With DFT-HSE06, we obtain for tetragonal Sr$_{2}$TiSnO$_{6}$ (P4/mmm) a calculated min. direct gap of 3.711 eV.

Calculations on HfRuTi2O8 (P422) with BLYP yield a calculated min. direct gap of 0.389 eV.

With HSE06@PBE, we obtain for trigonal Mg$_{4}$S$_{2}$SeTe (P3m1) a calculated min. direct gap of 2.062 eV.

Calculations on orthorhombic GeSi$_{2}$O$_{6}$ (C222) with PBE+U yield a calculated min. direct gap of 4.563 eV.

With HSE03, we obtain for tetragonal ScGaN$_{2}$ (P4/mmm) (+1.6% uniaxial strain along [110], other dimensions held) a calculated min. direct gap of 0.862 eV.

Calculations on cubic spinel Ge$_{3}$N$_{4}$ (-0.75% biaxial strain in the (001) plane) with r²SCAN0 yield a calculated min. direct gap of 4.435 eV.

Calculations on orthorhombic Pb$_{2}$AlNbO$_{6}$ (Amm2) with DFT (LDA) yield a calculated min. direct gap of 1.167 eV.

When unstrained ZnSe (F-43m) is measured, the band gap is 2.58 eV (298 K, direct). Calculations on zinc-blende ZnSe (F-43m) (+2% biaxial strain in the (111) plane) with PBEsol+D3(BJ) yield a calculated min. direct gap of 1.282 eV.

Calculations on trigonal Mg$_{3}$ZnO$_{4}$ (P3m1) (+3% biaxial strain in the (11-20) plane, other dimensions held) with PBE0 yield a calculated min. direct gap of 4.374 eV.

Calculations on InGa5P6 (Cm) (+3% biaxial strain in the (001) plane, other dimensions held) with PBE0@PBE yield a calculated min. direct gap of 2.065 eV.

Calculations on trigonal In$_{2}$PAs (P3m1) with SCAN yield a calculated min. direct gap of 0.426 eV.

With DFT-HSE06, we obtain for orthorhombic Cd$_{3}$Hg$_{3}$Zn$_{2}$Se$_{8}$ (Cmm2) a calculated min. direct gap of 1.078 eV.

Calculations on BaCaTi2O6 (R3m) with r²SCAN0 yield a calculated min. direct gap of 4.834 eV.

With AM05, we obtain for SrBaZr2O6 (P4/mmm) a calculated min. direct gap of 3.413 eV.

With HSE06@PBE, we obtain for rhombohedral K$_{3}$Au$_{3}$Sb$_{2}$ (R$\bar{3}$m) (+1.5% uniaxial strain along [0001]) a calculated min. direct gap of 1.640 eV.

As measured, unstrained SnS2 (CdI2 type (C6), P-3m1) has a smallest direct gap of 2.88 eV (direct transition, optical absorption). Calculations on berndtite (SnS$_{2}$) (P$\bar{3}$m1) (+3% biaxial strain in the (0001) plane) with GW (G0W0@PBE) yield a calculated min. direct gap of 1.718 eV.

With HSE06@PBE, we obtain for In6Ga2Se5S3 (Pm) (-2.4% biaxial strain in the (001) plane) a calculated min. direct gap of 1.729 eV.

With DFT-r2SCAN, we obtain for SiCN2H5BrCl2 (Pmm2) a calculated min. direct gap of 1.467 eV.

With GW (G0W0@PBE), we obtain for HfSnO4 (Cmmm) (+2% uniaxial strain along [010]) a calculated min. direct gap of 3.887 eV.

Calculations on orthorhombic Na$_{6}$Cl$_{5}$I (Cmmm) (+1.5% biaxial strain in the (001) plane) with HSE06@PBE yield a calculated min. direct gap of 5.615 eV.

Calculations on rhombohedral Zn$_{5}$S$_{2}$Se$_{2}$Te (R3m) with PBE+D3 yield a calculated min. direct gap of 0.420 eV.

In experiments on unstrained BeO (wurtzite, P63mc), the band gap is 10.6 eV. With GW (G0W0@PBE), we obtain for wurtzite BeO (+3% uniaxial strain along [0001]) a calculated min. direct gap of 9.981 eV.

With DFT-r2SCAN, we obtain for MgLa2WO6 (R-3) (+2.4% biaxial strain in the (11-20) plane) a calculated min. direct gap of 0.311 eV.

Calculations on InGa5N6 (Cm) (+3% uniaxial strain along [100], other dimensions held) with PBE0@PBE yield a calculated min. direct gap of 2.798 eV.